Compound & Space group & Functional & Remark & Result & experiment \\
\hline
orthorhombic V$_9$O$_{23}$ & Pmmn & r2SCAN+U & the magnetic order is undecided & highest magnetic moment on any atom 0.48 μ_B; saturation magnetisation μ_0M_s 0.02 T; ferromagnetic stabilization energy relative to the lowest competing magnetic order 0.0 meV per magnetic atom & - \\
Mg3MnBe2Al3 & P-62m & GGA-PBEsol & - & highest magnetic moment on any atom 2.53 μ_B; saturation magnetisation μ_0M_s 0.00 T; magnitude of the spin polarisation P at the Fermi energy 0.00 %; ferromagnetic stabilization energy relative to the lowest competing magnetic order -14 meV per magnetic atom & - \\
Mn4Ta2O9 & P-3c1 & r2SCAN+U & - & highest magnetic moment on any atom 4.22 μ_B; saturation magnetisation μ_0M_s 0.00 T; ferromagnetic stabilization energy relative to the lowest competing magnetic order -40 meV per magnetic atom & ordered moment = 4.8 μB (trigonal corundum-derived, for Mn, 1 K, powder neutron diffraction) \\
PdCr2O6 & Cmmm & r²SCAN & the magnetic order is undecided & highest magnetic moment on any atom 1.84 μ_B; saturation magnetisation μ_0M_s 0.27 T; magnitude of the spin polarisation P at the Fermi energy 99 %; ferromagnetic stabilization energy relative to the lowest competing magnetic order -1.5 meV per magnetic atom & - \\
tetragonal CoNi$_2$OsRhIr$_2$Pt$_3$ & P4mm & r²SCAN & the magnetic order is undecided & highest magnetic moment on any atom 2.21 μ_B; saturation magnetisation μ_0M_s 0.00 T; magnitude of the spin polarisation P at the Fermi energy 0.00 %; ferromagnetic stabilization energy relative to the lowest competing magnetic order -3.9 meV per magnetic atom & - \\
orthorhombic Mg$_3$W$_2$O$_{10}$ & Pbcn & r²SCAN & the magnetic order is undecided & highest magnetic moment on any atom 0.84 μ_B; saturation magnetisation μ_0M_s 0.14 T; ferromagnetic stabilization energy relative to the lowest competing magnetic order 0.0 meV per magnetic atom & - \\
orthorhombic UHf$_3$C$_4$ & Cmmm & r²SCAN & - & highest magnetic moment on any atom 0.44 μ_B; saturation magnetisation μ_0M_s 0.00 T; magnitude of the spin polarisation P at the Fermi energy 0.00 %; ferromagnetic stabilization energy relative to the lowest competing magnetic order -6 meV per magnetic atom & - \\
triclinic ordered K$_{0.5}$Li$_{0.5}$CaMgMnVP$_3$O$_{12}$ & P1 & r2SCAN+U & the magnetic order is undecided & highest magnetic moment on any atom 4.33 μ_B; saturation magnetisation μ_0M_s 0.10 T; ferromagnetic stabilization energy relative to the lowest competing magnetic order -7 meV per magnetic atom & - \\
orthorhombic PdGe$_7$V$_8$O$_{32}$ & Fmm2 & r2SCAN+U & - & highest magnetic moment on any atom 0.82 μ_B; saturation magnetisation μ_0M_s 0.00 T; ferromagnetic stabilization energy relative to the lowest competing magnetic order -4 meV per magnetic atom & - \\
patronite VS$_4$ & - & r2SCAN+rVV10 & - & highest magnetic moment on any atom 0.96 μ_B; saturation magnetisation μ_0M_s 0.00 T; ferromagnetic stabilization energy relative to the lowest competing magnetic order -117 meV per magnetic atom & - \\
Cu2Mg7O9 & I4/mmm & r2SCAN+U & the magnetic order is undecided & highest magnetic moment on any atom 0.70 μ_B; saturation magnetisation μ_0M_s 0.00 T; ferromagnetic stabilization energy relative to the lowest competing magnetic order -21 meV per magnetic atom & - \\
tetragonal LaFe$_2$Si$_2$C & I4/mmm & GGA-PBEsol & - & highest magnetic moment on any atom 1.46 μ_B; saturation magnetisation μ_0M_s 0.00 T; magnitude of the spin polarisation P at the Fermi energy 0.00 %; ferromagnetic stabilization energy relative to the lowest competing magnetic order -9 meV per magnetic atom & - \\
monoclinic UB$_4$O$_8$ & C2/c & HSE & the magnetic order is undecided & highest magnetic moment on any atom 1.72 μ_B; saturation magnetisation μ_0M_s 0.00 T; ferromagnetic stabilization energy relative to the lowest competing magnetic order -1 meV per magnetic atom & - \\
orthorhombic BiMnSbS$_4$ & Cmc2$_1$ & r2SCAN+rVV10 & - & highest magnetic moment on any atom 4.27 μ_B; saturation magnetisation μ_0M_s 0.00 T; ferromagnetic stabilization energy relative to the lowest competing magnetic order -16 meV per magnetic atom & - \\
rhombohedral LaNd$_2$O$_4$ & R$\bar{3}$m & r²SCAN & 4f moments left out; the magnetic order is undecided & highest magnetic moment on any atom 0.11 μ_B; saturation magnetisation μ_0M_s 0.04 T; magnitude of the spin polarisation P at the Fermi energy 3 % & - \\
triclinic Sr$_4$Ca$_2$Pb$_2$Mg$_3$NiW$_4$O$_{24}$ & P$\bar{1}$ & r²SCAN & the magnetic order is undecided & highest magnetic moment on any atom 1.65 μ_B; saturation magnetisation μ_0M_s 0.05 T; ferromagnetic stabilization energy relative to the lowest competing magnetic order -0.2 meV per magnetic atom & - \\